Calculated properties

With DFT (r2SCAN), we obtain for CrPd4PtP (space group P4/mmm) a CIELAB lightness L* of 82, an a* (CIELAB colour) of -1, a b* coordinate in CIELAB colour space of 4 and a CIELAB chroma C* of 4.
With r2SCAN+rVV10, we obtain for BrNTl (space group P21/c) an in-plane effective electron mass m*e,∥ of 0.92 m_0, a conduction-band density-of-states effective mass of 2.2 m_0, a Nc at 300 K of 8.4e+19 cm⁻³, an energy difference between the first and second conduction bands of 0.00 eV, a mh* of 0.80 m_0 and an effective mass of holes within the layers of 0.54 m_0.
Calculations on C24H20Mn3N10O10 (space group P-1) with r2SCAN+rVV10 yield a conduction-band density-of-states effective mass of 6.8 m_0, a Nc at 300 K of 4.4e+20 cm⁻³, an energy of the next same-spin conduction band above the lowest conduction band of 0.02 eV, an energy separation to the opposite-spin conduction band minimum of 0.02 eV, a mh* of 27 m_0 and a valence band DOS mass of 9.1 m_0.
With DFT (r2SCAN), we obtain for Ga2MnSc3 (space group Cmmm) a d(log moment)/d(log volume) of 0.44 and a bulk modulus −V(∂P/∂V) of 78.1 GPa.
With DFT (r2SCAN), we obtain for Bi2CdIrO8 (space group Cmmm) a computed SOC-corrected band gap of 0.00 eV.
Calculations on Bi2CaZn (space group I4/mmm) with r2SCAN+rVV10 yield a number of 3d electrons per zinc atom in filled states of 10, a normalized first moment of the occupied Zn 3d projected density of states about EF of -7.84 eV, a number of 6s electrons per bismuth atom in filled states of 1.9, a normalized first moment of the occupied Bi 6s projected density of states about EF of -11.08 eV, a number of 6p electrons per bismuth atom in filled states of 4.1 and a normalized first moment of the occupied Bi 6p projected density of states about EF of -2.66 eV.
With DFT (r2SCAN), we obtain for Zr2TiAs2 (space group P4/mbm) a 400–700 nm absorption cross section per volume of a sphere in water in the small-particle limit of 14 μm²/μm³ and a 700–1350 nm absorption cross section per volume of a sphere in water in the small-particle limit of 6.4 μm²/μm³.
Calculations on InRhTb (space group P-62m) with DFT (r2SCAN) yield a volume per atom of 21.1 Å³ per atom. As measured, it has a volume of 21.02 Å³/atom (diffraction).
Calculations on A15 V3Ir (space group Pm-3n) with DFT (r2SCAN) yield an average QTAIM charge of V of 0.81 e and an average QTAIM charge of Ir of -2.42 e.
Calculations on V4CrGa4 (space group I4/mmm) with DFT (r2SCAN) yield a C11 of 199 GPa, a C12 of 83.1 GPa, a C13 of 115 GPa, a C33 of 185 GPa, a C44 of 91.6 GPa and a C66 of 99.8 GPa.
With DFT (r2SCAN), we obtain for AlGe5Zr3 (space group Amm2) a formation energy of -0.64 eV/atom.
Calculations on C16H17NO4S2 (space group P-1) with hybrid DFT (HSE06) yield a computed minimum vertical gap between the valence and conduction bands of 3.07 eV and a computed SOC-corrected band gap of 3.07 eV.